- zinc-blende strontia: vdW-DF2 volume 23.2 Å^3/atom [measured: SrO (Fm-3m): volume = 14.99 Å³/atom (diffraction)]